DFT results

NdBC in I4mm, in the unit cell of LaBC by GGA-PBEsol -> mean distance to the nearest neighbour 1.795 Å, mean distance from the Nd site to its 10 nearest neighbours 2.861 Å
TaAlK₄Cl₁₂ in R-3m, biaxially strained by +1.6% in the (10-10) plane by AM05 -> computed band gap 1.2 eV
barium orthostannate in I4/mmm by GGA-PBE -> static permittivity 20
Ti₂NbHf₂C₅ in Imm2, (001) biaxial strain, ε_∥ = +2%, ε_⊥ = 0 by r²SCAN -> mean distance to the nearest neighbour 2.244 Å, shortest distance from C to its first shell of neighbours 2.202 Å, longest distance from C to its first shell of neighbours 2.327 Å
boron nitride, two-dimensional structure, -1% equibiaxial in-plane strain by GGA-PBEsol -> lowest optical phonon at the zone centre (negative if imaginary) 796.2 cm⁻¹
ReWS₂Se₂ in P-6m2, biaxially strained by -0.8% in the (11-20) plane by LDA -> computed band gap 0.0 eV
cubic rubidium sulfide by GGA-PBEsol -> volume 38 Å³ per atom [experiment: volume 37.31 Å³/atom (diffraction)]
Ge3N4 in I-43d by HSE06@PBE -> computed smallest direct gap 3.009 eV
Ca3Cu2O4Cl2 in I4/mmm, +1% biaxial strain in the (001) plane by GGA-PBEsol -> energy relative to the unstrained cell 2.532 meV/atom, mean in-plane stress, positive in tension 2.837 GPa
MoTi₅C₆ in C2/m by GFN1-xTB (tight binding) (remark: without LO-TO splitting) -> top optical phonon 601 cm⁻¹
CrV₂N₃ in Immm by SevenNet-l3i5 (machine-learned potential) -> volume 9 Å³ per atom
B₂NP in P-3m1 by GFN1-xTB (tight binding) -> density of states within about 0.2 eV of the Fermi level 0.131 states/eV per atom